First-principles data

[MACE-MPA-0+D3(BJ) (machine-learned potential)] MoTe4Br (P-1), antimony substituting for tellurium (site 1 of 4), 1 out of 16 (remark: doubtful: it relaxed to a cell whose proportions differ from the given one's by over 8%): ΔE_sub = 0.30 eV
[DFT-PBE] 6H-SiC (P63mc), N substituting for C (site 2 of 3), 4.17% N (remark: doubtful): net spin magnetization integrated over the cell = 0.132 μ_B, maximum spin magnetic moment on a single atom = 0.006 μ_B
[DFT (LDA)] Mg4CdO5 (Immm), (010)-oriented surface, 8.6 Å thin film: ionisation energy = 5.26 eV
[DFT-PBEsol] elemental silver (R-3m), (11-20)-oriented surface, 7.2 Å thin film: surface energy per unit area = 1.14 J/m^2 [measured: Ag (Fm-3m): mean surface energy 1.14 J/m²]
[DFT (r2SCAN)] IrWO5 (Amm2), neutral Li interstitial, 28-atom cell: D(E) averaged from about 0.4 eV below to about 0.4 eV above EF = 0.264 states/eV per atom
[DFT-PBE] SrPbZrTiO6 (Pm) (remark: doubtful: the cell and its end members may not have kept one structure): mixing energy relative to Pb2ZrTiO6 and Sr2ZrTiO6 in the Pmm2 structure = -4.367 meV atom⁻¹
[r2SCAN+rVV10] InAlP2 (R3m), (11-20) surface, 8.0 Å film: calculated lowest direct band-gap energy E_dir = 1.961 eV [measured: Al0.5In0.5P (alloy, F-43m): smallest direct gap 2.69 eV (film, 5 K)]
[DFT-PBEsol] HfSn2, thin film exposing the (0001) face, roughly 13 Å in thickness, outermost Sn sites occupied by Si: work function Φ = 3.66 eV
[DFT-PBE] cubic scandium mononitride: average volume per atom = 11.5 Å³/atom [measured: volume 10.94 Å³/atom (diffraction)]
[MACE-MPA-0+D3(BJ) (machine-learned potential)] GeP (C2/m), sheet, 1 layer: ΔHf = 0.12 eV/atom
[DFT-PBE] NiPt (R-3m), (10-10) surface, 5.5 Å film: surface energy per unit area = 1.89 J/m^2
[DFT-PBEsol] ZnCd4S4Se (Cm): ΔHf = -0.63 eV/atom
[DFT-PBE] antifluorite rubidium sulphide: calculated energy band gap = 1.96 eV
[DFT-PBEsol] CoCuSbAs (P3m1): average volume per atom = 16.0 Å³/atom
[MACE-MPA-0 (machine-learned potential)] WRh3 (P6_3/mmc), (0001)-oriented surface, 4.3 Å thin film: surface energy per unit area = 2.21 J/m^2
[DFT (r2SCAN)] InAlAs2 (P-3m1): a = 3.867 Å, cell parameter along the c axis = 6.398 Å, crystallographic density Dx = 5.846 g/cm³, average nearest-neighbor distance = 2.698 Å, minimum atomic pair distance r_min = 2.646 Å
[DFT (r2SCAN)] SiO2 (I41/amd), (100) surface, 7.0 Å film: calculated energy band gap = 5.24 eV [measured: bulk SiO2 (phase not stated): band gap 9.0 eV (300 K)]
[MACE-MPA-0 (machine-learned potential)] Pd2Ni3 (C2/m), (100)-oriented surface, 11.0 Å thin film: surface energy per unit area = 1.98 J/m^2
[PET-OMat-S (machine-learned potential)] LaMn2Si2 (I4/mmm), neutral Si vacancy, 25-atom cell, from the pure elements: formation enthalpy = 3.23 eV
[DFT (r2SCAN)] thallium gallium telluride (I4/mcm), germanium substituting for gallium, 1 out of 8: a = 8.584 Å, cell parameter along the c axis = 6.902 Å, average bond length at the dopant site (4 nearest neighbors) = 2.724 Å, change in cell volume per atom = 0.060 %
[DFT (LDA)] Cd2Hg8S8TeSe (Pm): average volume per atom = 25.9 Å³/atom
[PBEsol+D3] germania (P1) (remark: doubtful: it includes the strain energy of another functional's geometry): ΔHf = -1.44 eV/atom [measured: GeO2 (phase not stated): formation enthalpy -580 kJ/mol (298 K)]
[PBE+D3(BJ)] magnesium metasilicate (C2/m), (001)-oriented surface, 5.6 Å thin film: ionisation energy = 6.55 eV
[SevenNet-0 (machine-learned potential)] WZrS2Te2 (P-6m2), Se substituting for Te, 1 in 8 (remark: doubtful: it includes the strain energy of another functional's geometry): ΔE_sub = -0.56 eV
[PBE+D3(BJ)] In2GaAl2As5 (R3m), (11-20) surface, 8.3 Å film: conduction band minimum below the vacuum level = 3.87 eV
[DFT-PBEsol] CuAl2SiN4 (P-6m2), (11-20)-oriented surface, 4.7 Å thin film: average nearest-neighbor distance = 1.823 Å, film thickness (nucleus to nucleus) = 4.005 Å, minimum atomic pair distance r_min = 1.668 Å
[BLYP] Pb2ZrTiO6 (Amm2), (010) surface, 4.0 Å film (remark: doubtful: it includes the strain energy of another functional's geometry): surface energy per unit area = 0.91 J/m^2
[DFT-PBEsol] W2CrMoO12 (Pmm2): mean bond length at the Cr site for 5-fold coordination = 1.792 Å
[GLLB-SC] spinel hafnium(IV) nitride: mh* (harmonic average over directions) = 0.704 m0
[DFT-PBE] AuGaGeTe2Se2 (C2): crystallographic density Dx = 6.151 g/cm³, average nearest-neighbor distance = 2.543 Å, a = 8.315 Å, cell parameter along the b axis = 11.30 Å, cell parameter along the c axis = 5.907 Å, lattice parameter β (conventional cell) = 132.9 °
[DFT-PBEsol] ScTaGa2As2 (F222), (110)-oriented surface, 6.6 Å thin film: D(E) averaged from about 0.2 eV below to about 0.2 eV above EF = 0.369 states/eV per atom
[DFT-PBE] Ge3C (P6_3mc), neutral germanium-on-carbon antisite defect, 32-atom cell, C-rich growth conditions (remark: doubtful: it includes the strain energy of another functional's geometry): formation enthalpy = -1.79 eV